DFT results

PET-OMat-S+D3(BJ) (machine-learned potential) gives tetragonal HgK2GeSe4 (I-42m, tetragonal) a volume of 27.1 Å³ per atom. r2SCAN gives monoclinic Zn2HgCdS3Se (Cm, monoclinic) a volume of 23.3 Å³ per atom. PET-OMAD-S (machine-learned potential) predicts that Nb4N5 (I4/m) has a volume of 11.1 Å³ per atom. Experimentally, it has a volume of 11.28 Å³/atom (diffraction). PBEsol gives hexagonal Al3PtMg3Ge2 (P-62m, hexagonal) a volume of 17.5 Å³ per atom. r2SCAN predicts that hexagonal Ru3Hf3Ge2Si (P-62m, hexagonal) has a volume of 15.9 Å³ per atom. r2SCAN+D3(BJ)-ATM predicts that orthorhombic TaMg2N3 (Cmc21, orthorhombic) has a volume of 13.1 Å³ per atom. r2SCAN gives tetragonal niobium tetratelluride (P4/mcc, tetragonal) a volume of 30.3 Å³ per atom. Measurements on NbTe4 (P4/mcc) find a volume of 27.67 Å³/atom (diffraction). PBEsol gives tetragonal Al3Cu2Pd (P4/mmm, tetragonal) a volume of 13.3 Å³ per atom. PBEsol predicts that orthorhombic W3S7O2 (Cmmm, orthorhombic) has a volume of 24.5 Å³ per atom. MACE-MPA-0 (machine-learned potential) gives tetragonal GaAl3Pt12 (P-42m, tetragonal) a volume of 15.2 Å³ per atom. r2SCAN predicts that tetragonal ZrTi2HfO8 (I-4, tetragonal) has a volume of 10.7 Å³ per atom. PET-MAD-S 1.6 (machine-learned potential) gives rhombohedral dibarium nitride (R-3m, rhombohedral) a volume of 34.2 Å³ per atom. In experiments on it, the volume is 35.03 Å³/atom (293 K, diffraction). PBEsol gives monoclinic SnZnCs2Te2Se2 (C2, monoclinic) a volume of 34.2 Å³ per atom. rVV10 predicts that monoclinic GaAlGe2Se2 (P2/m, monoclinic) has a volume of 25.4 Å³ per atom. WC gives rhombohedral Al6AsP5 (R3, rhombohedral) a volume of 20.9 Å³ per atom. r2SCAN gives monoclinic FeCd4OTe2Se2 (C2, monoclinic) a volume of 26.8 Å³ per atom.